Crystal; Space group; System; lab value; Theory; Result
ordered Mg0.25Zn0.75O; Pm; under 2 GPa pressure; -; PBE; "lattice constant a 5.239 Å; b lattice parameter 3.281 Å; lattice constant c 5.656 Å; ρ 4.857 g cm⁻³; average distance from each atom to its closest neighbor 1.984 Å"
Se (selenium); Pmma; +3% equibiaxial strain in (001); unstrained Se (metallic, P3121): density 4.79 g/cm³ (298 K); r2SCAN+D3(BJ); "lattice constant a 8.532 Å; b lattice parameter 2.781 Å; lattice constant c 4.071 Å; ρ 5.431 g cm⁻³; average distance from each atom to its closest neighbor 2.624 Å; minimum first-shell coordination distance d_min of Se 2.624 Å"
CuAu-I ordered In0.5Ga0.5As; -; +1.5% equibiaxial strain in (001); -; PBE; "lattice constant a 4.277 Å; lattice constant c 5.910 Å; ρ 5.135 g cm⁻³; average distance from each atom to its closest neighbor 2.569 Å; minimum first-shell coordination distance d_min of Ga 2.537 Å; largest Ga–ligand distance in the first coordination shell 2.537 Å"
ZrO2 (zirconia); Pca21; uniaxial strain ε = +2.4% along [100]; "ZrO2 (Pca21): a = 5.26, b = 5.068, c = 5.077 Å (diffraction, on the paper's own axes); unstrained ZrO2 (phase not stated): density 6.1 g/cm³ (ceramic, approximate value)"; r2SCAN; "lattice constant a 5.415 Å; b lattice parameter 5.043 Å; lattice constant c 5.082 Å; ρ 5.898 g cm⁻³; average distance from each atom to its closest neighbor 2.066 Å; minimum first-shell coordination distance d_min of Zr 2.036 Å"